DFT results

| crystal | space group | system | method | result | experiment |
|---|---|---|---|---|---|
| CdZn6O7 | R3m | - | HISS+SOC | calculated smallest direct gap 2.382 eV | - |
| ordered Ga₀.₄Al₀.₆As | No. 8 | at 4 GPa | DFT-PBEsol | calculated smallest direct gap 1.637 eV | - |
| Cs₂CdS₂ | No. 72 | - | DFT-HSE06 | calculated smallest direct gap 3.341 eV | - |
| TiZr2S3Se3 | P3m1 | - | rVV10 | calculated smallest direct gap 0.276 eV | - |
| Zn₂HgAsI₃ | No. 6 | - | DFT-HSE06 | calculated smallest direct gap 1.593 eV | - |
| ordered Ba₂ZnSb₁.₅P₀.₅ | No. 8 | on the lattice of Ba4Zn2As3P | DFT-HSE06 | calculated smallest direct gap 0.806 eV | - |
| Na4ZnAs2 | R-3m | -0.8% biaxial strain in the (0001) plane | DFT-HSE06 | calculated smallest direct gap 1.336 eV; energy relative to the unstrained cell 0.598 meV/atom; mean in-plane stress, positive in tension -0.446 GPa | - |
| Ge₂TiF₈ | No. 12 | - | DFT-HSE06 | calculated smallest direct gap 3.838 eV | - |
| LiC₂HO₂ | No. 2 | +3% uniaxial strain along [100] | HISS | calculated smallest direct gap 5.302 eV | - |
| MgIn₂HfO₆ | No. 146 | -3% uniaxial strain along [11-20] | DFT-HSE06 | calculated smallest direct gap 4.258 eV; energy relative to the unstrained cell 6.987 meV/atom; uniaxial stress, positive in tension -6.004 GPa | - |
| K₃InBr₄ | No. 139 | +2.4% biaxial strain in the (001) plane | DFT-HSE06 | calculated smallest direct gap 3.276 eV | - |
| MgRbCl3 | Pm-3m | - | DSH | calculated smallest direct gap 7.772 eV | - |
| YHBrI | No. 186 | at 3 GPa | DD-PBE0 | calculated smallest direct gap 4.434 eV | - |
| ordered W₀.₂₅Mo₀.₇₅S₀.₂₅Se₁.₇₅ | No. 156 | at 6 GPa | GW (G₀W₀@r2SCAN) | calculated smallest direct gap 1.495 eV | - |
| Rb2TlI3 | Immm | -1.5% biaxial strain in the (001) plane | LAK | calculated smallest direct gap 3.845 eV | - |
| Sr₆Ca₂N₄Se | No. 160 | - | SCAN+rVV10 | calculated smallest direct gap 0.509 eV | - |
| MgCd4SeTe4 | Imm2 | on the lattice of MgZn4SeTe4 | DFT-PBEsol | calculated smallest direct gap 1.208 eV | - |
| ScCuTe₂ | No. 160 | - | DFT-HSE06 | calculated smallest direct gap 1.418 eV | - |
| ferroelectric orthorhombic ZrO₂ | - | +2.4% shear strain between [001] and [010] | DFT (LDA) | calculated smallest direct gap 3.895 eV | unstrained ZrO2 (monoclinic, P21/c): smallest direct gap 5.3 eV (electron energy loss spectroscopy) |
| ferroelectric LiNbO₃ | No. 161 | - | MS2 | calculated smallest direct gap 3.633 eV | smallest direct gap 4.0 eV (single crystal, 298 K, direct transition) |
| CdZn3Te4 | Pm | on the lattice of MgZn3Te4 | DFT-HSE06 | calculated smallest direct gap 1.984 eV | - |
| Nb₃VO₁₀ | No. 6 | - | r2SCAN0 | calculated smallest direct gap 4.175 eV | - |
| ZnInAlSeTe₃ | No. 1 | - | DFT-HSE06 | calculated smallest direct gap 2.097 eV | - |
| Tl₂MoO₂S₂ | No. 15 | - | DFT-HSE06 | calculated smallest direct gap 3.064 eV | - |